First-principles data

1. trigonal ordered CuIn0.5Ga0.5O2 (space group #164): GGA-PBE volume 12.7 Å³/atom
2. monoclinic Ca4SnPbO8 (space group #10), (100) biaxial strain, ε_∥ = -3%, ε_⊥ = 0: GGA-PBE mean electron effective mass 0.43 m_e
3. AuGaBr4, free-standing 2D crystal: HSE computed smallest direct gap 1.819 eV
4. ScAlO3 (space group R3c): GGA-PBE hole mass (harmonic mean over directions) 1.095 m_e
5. tetragonal YRu2Si2 (space group #139): RPBE density of states within about 0.2 eV of the Fermi level 0.526 states/eV per atom
6. orthorhombic TiNbGe2 (space group #38): DFT-LDA density of states at the Fermi level 0.526 states/eV per atom, mean Fermi velocity 5.123 10⁵ m/s
7. rhombohedral Ru3Co2Ga5 (space group #166), ε_biax = -1.5% in the (0001) plane: DFT-LDA (remark: doubtful) density of states within about 0.2 eV of the Fermi level 0.549 states/eV per atom
8. hexagonal diiron silicide (space group #194), at 6 GPa: GGA-PBEsol lattice constant a 3.937 Å, lattice constant c 4.778 Å, density 7.239 g/cm³, mean distance to the nearest neighbour 2.312 Å, shortest distance from Si to its first shell of neighbours 2.273 Å, longest distance from Si to its first shell of neighbours 2.568 Å; vs experimental value: Fe2Si (phase not stated) at ambient pressure: density 7 g/cm³
9. orthorhombic Rb2TiCl4Br2 (space group #44): GGA-PBEsol volume 28.6 Å³/atom
10. InGa4AlN6 (space group Cm): SevenNet-l3i5 (machine-learned potential) volume 12.2 Å³/atom
11. Ba2ZrTiO6 (space group P4mm), started as Cm: GGA-PBEsol (remark: without LO-TO splitting) highest zone-center phonon frequency 747 cm-1
12. Zn2PH (space group P-6m2), at 6 GPa: PBEsol+SOC density of states within about 0.2 eV of the Fermi level 0.073 states/eV per atom
13. B1 sodium chloride: r²SCAN+D3(BJ)-ATM volume 21.6 Å³/atom; vs experimental value: volume 22.43 Å³/atom (diffraction)
14. trigonal HgZn2S2Se (space group #156): GGA-PBE mean electron effective mass 0.08 m_e
15. monoclinic NbTi3Si2Ge2 (space group #6), ε_biax = +1.5% in the (001) plane: GGA-PBE longest distance from Ge to its first shell of neighbours 2.976 Å, strain normal to the (001) plane -1.436 %
16. trigonal Sn2Si4C5Ge (space group #156): r²SCAN volume 13.7 Å³/atom